{"compound": "Hf2Zr2P4ICl3", "system": "sheet", "method": "GGA-PBEsol", "mean distance to the closest neighbouring atom [angstrom]": 2.572, "thickness d from the bottommost to the topmost atom [angstrom]": 3.350, "lattice parameter a [angstrom]": 7.448, "unit-cell edge length b [angstrom]": 13.23, "mean nearest-neighbour (NN) distance of chlorine for a coordination number of 3 [angstrom]": 2.704, "mean nearest-neighbour (NN) distance of iodine for a coordination number of 3 [angstrom]": 3.023}
{"compound": "CoAgCu(110) surface", "space_group": "No. 107", "system": "5.5 Å film", "method": "PW91", "remark": "doubtful: it includes the strain energy of another functional's geometry", "E_surf [J/m^2]": 1.46}
{"compound": "hcp lithium", "space_group": "No. 194", "system": "substitutional magnesium atom, 1 in 48", "method": "BLYP", "N(E) within ~0.4 eV of EF [states/eV per atom]": 0.461}
{"compound": "hexagonal diamond silicon(0001) surface", "space_group": "No. 194", "system": "9.5 Å film, hydrogen-capped", "method": "GGA-PBEsol", "electron affinity χ [eV]": 3.80}
{"compound": "MgCd3S2Te2(11-20) surface", "space_group": "No. 160", "system": "8.7 Å film", "method": "GGA-PBEsol", "mean distance to the closest neighbouring atom [angstrom]": 2.566, "vertical distance between the film's topmost and bottommost nuclei [angstrom]": 7.532, "min. internuclear distance [angstrom]": 2.378}
{"compound": "SnSb2Te4", "space_group": "No. 166", "system": "nanosheet, 2 layers", "method": "r2SCAN+rVV10", "electron affinity χ [eV]": 4.28}
{"compound": "Zr2Sn2S5Se3", "space_group": "No. 8", "system": "neutral selenium-on-tin antisite defect (next to 5 S and 1 Se), 24-atom cell", "method": "HSE", "calculated max. energy gap near EF [eV]": 0.683, "calculated energy gap between occupied and unoccupied states [eV]": 0.683}
{"compound": "Ru2Rh3CoAl6", "space_group": "No. 47", "method": "PW91", "N(E) within ~0.4 eV of EF [states/eV per atom]": 0.329}
{"compound": "Ga2AsN", "space_group": "Cm", "method": "GGA-PBE", "remark": "doubtful: it includes the strain energy of another functional's geometry", "formation energy per atom [eV per atom]": -0.18}
{"compound": "Hf3SnZr4S16", "space_group": "No. 12", "method": "rev-vdW-DF2", "conduction-band effective mass [m0]": 0.52}
{"compound": "AgCd2AlTe4", "space_group": "No. 25", "system": "neutral vacant tellurium site (next to 2 Al and 2 Cd), 32-atom cell, from the pure elements", "method": "PET-OMat-S (machine-learned potential)", "E_f [eV]": 3.09}
{"compound": "K2PdF4", "space_group": "I4/mmm", "system": "(001) surface, 19.2 Å film", "method": "revPBE", "remark": "doubtful", "N(E) within ~0.2 eV of EF [states/eV per atom]": 0.267}
{"compound": "InGaAsSb", "space_group": "No. 160", "system": "sulfur-for-antimony substitution, 1 in 7", "method": "GGA-PBE", "lattice parameter a [angstrom]": 4.357, "unit-cell parameter c [angstrom]": 21.57, "⟨dNN⟩ (dopant site, 4-fold coordination) [angstrom]": 2.626, "lattice volume change on a per-atom basis [%]": -1.675}
{"compound": "MgZn3Si4N8", "space_group": "No. 1", "method": "PET-OMAD-S (machine-learned potential)", "compression modulus [GPa]": 193}
{"compound": "PtSn4-type IrSn4(001) surface", "system": "9.5 Å film", "method": "rev-vdW-DF2", "remark": "doubtful: it includes the strain energy of another functional's geometry", "E_surf [J/m^2]": 0.98}
{"compound": "NbSiAs", "space_group": "No. 129", "system": "neutral vacant arsenic site, 24-atom cell", "method": "GGA-PBEsol", "mean radial displacement of the defect's first coordination shell (positive outward) [angstrom]": -0.010, "max. displacement of host atoms [angstrom]": 0.055}
{"compound": "VRuO4(010) surface", "space_group": "No. 14", "system": "9.5 Å film", "method": "LDA", "E_surf [J/m^2]": 1.31}
{"compound": "face-centered cubic magnesium(311) surface", "system": "6.8 Å film", "method": "r2SCAN+D4", "E_surf [J/m^2]": 0.80, "observed": "Mg (P63/mmc): mean surface energy = 0.79 J/m²"}
{"compound": "PdCo5NiAgIn4", "space_group": "No. 25", "method": "LDA", "remark": "doubtful: it includes the strain energy of another functional's geometry", "formation energy per atom [eV per atom]": 0.27}
{"compound": "Ge4Te3S", "space_group": "No. 221", "method": "GGA-PBEsol", "Debye temperature from elastic constants [K]": 312.6}
{"compound": "FeB-type HfSi", "space_group": "Pnma", "system": "(001) surface, 7.8 Å film", "method": "CHGNet 0.3.0 (machine-learned potential)", "E_surf [J/m^2]": 1.40}
{"compound": "MoSi2-type Au2Al(110) surface", "system": "11.7 Å film", "method": "GGA-PBE", "remark": "doubtful: it includes the strain energy of another functional's geometry", "E_surf [J/m^2]": 0.72}
{"compound": "MnCo(11-20) surface", "space_group": "No. 187", "system": "7.3 Å film", "method": "WC", "remark": "doubtful: it includes the strain energy of another functional's geometry", "E_surf [J/m^2]": 4.17}
{"compound": "ScInN2", "system": "(110)-oriented slab, about 9 Å thick ({100} on the underlying cubic axes), with Ga for the outermost Sc", "method": "GGA-PBEsol", "mean distance to the closest neighbouring atom [angstrom]": 2.184, "thickness d from the bottommost to the topmost atom [angstrom]": 6.939, "substituent–host nearest-neighbor distance in the film [angstrom]": 2.025}
{"compound": "bismuth sulfide", "space_group": "No. 12", "method": "r2SCAN+D3(BJ)", "conduction-band effective mass [m0]": 0.27, "observed": "Bi2S3 (Pnma): electron mass = 0.76 m_e (polycrystal, 3.4e+19 carriers per cm³, 295 K)"}
{"compound": "LiSbTiSnO6", "space_group": "No. 146", "method": "GGA-PBE", "εs": 74.3}
{"compound": "hafnium titanate(110) surface", "space_group": "No. 12", "system": "3.6 Å film", "method": "PBE+U", "E_vac − E_VBM [eV]": 7.43}
{"compound": "CoCu(11-20) surface", "space_group": "No. 187", "system": "7.4 Å film", "method": "GGA-PBEsol", "magnetic moment [μ_B/atom]": 0.84}
{"compound": "La2C2IBr", "system": "neutral vacant lanthanum site (5-fold site) in a sheet, 24-atom cell, from the pure elements", "method": "GGA-PBEsol", "E_f [eV]": 4.74}
{"compound": "Li5Cl4Br", "space_group": "No. 139", "system": "neutral vacant lithium site (next to 6 Cl), 50-atom cell, from the pure elements", "method": "GGA-PBE", "remark": "doubtful: it includes the strain energy of another functional's geometry", "E_f [eV]": 4.57}
{"compound": "zircon-type LuVO4", "space_group": "I41/amd", "system": "(110) surface, 9.9 Å film", "method": "r²SCAN", "E_vac − E_VBM [eV]": 8.03}
{"compound": "InGa3Te2S2", "space_group": "No. 156", "system": "neutral gallium-on-tellurium antisite defect (site 2 of 2), 32-atom cell", "method": "PBE+D3(BJ)", "mean radial displacement of the defect's first coordination shell (positive outward) [angstrom]": 0.086, "max. displacement of host atoms [angstrom]": 0.111}